## orthorhombic Hf6N2Po (C2221, no. 20)
r²SCAN results
bulk modulus K: 139 GPa

## zinc-blende CdTe (F-43m)
HSE06 results
magnetic moment per atom: 0.00 μ_B/atom

## monoclinic LiSrAl2N3 (C2/m, no. 12), (131) face
HSE06, as a correction to r2SCAN results
remark: about 0.5 eV less on a face of like energy
HSE06 electron affinity: -0.06 eV
HSE06 ionisation potential (IP) for the lowest-energy facet: 4.14 eV

## triclinic Ti16V7SiO40 (P-1, no. 2)
r2SCAN+U results
E_form: -3.03 eV atom⁻¹

## CaTbGaTe4 (Pnma)
r2SCAN+rVV10 results
E_form: -1.26 eV atom⁻¹

## monoclinic Zn2AlSbTe2 (Cc, no. 9), (13-3) face
r2SCAN+rVV10 results
surface energy per unit area: 0.56 J/m^2

## zinc-blende MgSe (F-43m, no. 216)
r2SCAN+rVV10 results
bulk modulus K: 51 GPa
measured: MgSe (Fm-3m): bulk modulus = 62.8 GPa (powder, energy-dispersive X-ray diffraction under pressure)

## monoclinic Ga3Te2S (C2/m, no. 12), (20-1) face
r2SCAN+rVV10 results
surface energy per unit area: 0.13 J/m^2

## monoclinic Ti4Os5Ge (P21/m, no. 11), (110) face
r²SCAN results
surface energy per unit area: 3.10 J/m^2

## rhombohedral Ba13W10O39 (R-3m, no. 166)
r²SCAN results
mass density: 8.19 g/cm³
formation energy with respect to competing phases: 44 meV per atom
E_coh: 6.31 eV atom⁻¹
DOS at the Fermi level: 0.12 per eV per atom

## rhombohedral SrMn4(PO4)6 (R-3, no. 148), element: O
r2SCAN+U results
surface V_O formation energy: -0.89 eV

## tetragonal Li7Ge2B3O12 (P-4, no. 81)
B3LYP results
V/N: 8.8 Å³ per atom